{"compound": "TaW5", "space_group": "P4/mmm", "method": "DFT (r2SCAN)", "lattice constant a [Å]": 3.187, "lattice constant c [Å]": 9.605, "density [g/cm³]": 18.73, "mean distance to the nearest neighbour [Å]": 2.754, "shortest distance from Ta to its first shell of neighbours [Å]": 2.792, "longest distance from Ta to its first shell of neighbours [Å]": 2.792}
{"compound": "Cu2GeS3TeZn", "space_group": "P1", "method": "hybrid DFT (HSE06)", "lattice constant a [Å]": 6.738, "lattice constant b [Å]": 6.783, "lattice constant c [Å]": 7.761, "density [g/cm³]": 4.874, "mean distance to the nearest neighbour [Å]": 2.325, "shortest distance from Cu to its first shell of neighbours [Å]": 2.262}
{"compound": "bismuth niobate (BiNbO4)", "space_group": "C2/c", "method": "DFT (r2SCAN)", "lattice constant a [Å]": 7.180, "lattice constant b [Å]": 11.27, "lattice constant c [Å]": 5.115, "density [g/cm³]": 7.678, "mean distance to the nearest neighbour [Å]": 1.975, "β of the conventional cell [°]": 130.1, "lab value": "BiNbO4 (phase not stated): density = 7.297 g/cm³ (from XRD lattice parameters)"}
{"compound": "ZrTi3N4", "space_group": "Cmmm", "method": "DFT-PBEsol", "lattice constant a [Å]": 6.087, "lattice constant b [Å]": 8.600, "lattice constant c [Å]": 3.048, "density [g/cm³]": 6.054, "mean distance to the nearest neighbour [Å]": 2.125}
{"compound": "HfTiMoCo", "space_group": "P4mm", "method": "DFT-PBEsol", "lattice constant a [Å]": 3.127, "lattice constant c [Å]": 6.218, "density [g/cm³]": 10.41, "mean distance to the nearest neighbour [Å]": 2.667}
{"compound": "ZrSiTe4", "space_group": "Cmc21", "system": "at 1.5 GPa", "method": "r²SCAN+rVV10", "lattice constant a [Å]": 3.949, "lattice constant b [Å]": 15.66, "lattice constant c [Å]": 10.90, "density [g/cm³]": 6.207, "mean distance to the nearest neighbour [Å]": 2.685, "mean distance from the Si site to its 4 nearest neighbours [Å]": 2.656}
{"compound": "LN-type zinc metatitanate", "system": "+2.4% uniaxial strain along [0001]", "method": "hybrid DFT (HSE06)", "lattice constant a [Å]": 5.061, "lattice constant c [Å]": 14.06, "density [g/cm³]": 5.149, "mean distance to the nearest neighbour [Å]": 1.885, "shortest distance from Zn to its first shell of neighbours [Å]": 2.032, "longest distance from Zn to its first shell of neighbours [Å]": 2.240, "lab value": "unstrained ZnTiO3 (LiNbO3 type, R3c): a = 5.095, c = 13.718 Å; unstrained ZnTiO3 (R-3): density = 5.12 g/cm³ (298 K)"}
{"compound": "C5H8F4N2O", "space_group": "C2/c", "method": "r²SCAN+D3(BJ)", "lattice constant a [Å]": 10.12, "lattice constant b [Å]": 10.52, "lattice constant c [Å]": 6.787, "density [g/cm³]": 1.802, "mean distance to the nearest neighbour [Å]": 1.228, "β of the conventional cell [°]": 106.2, "lab value": "a = 10.33, b = 10.607, c = 6.864 Å (93 K, on the paper's own axes)"}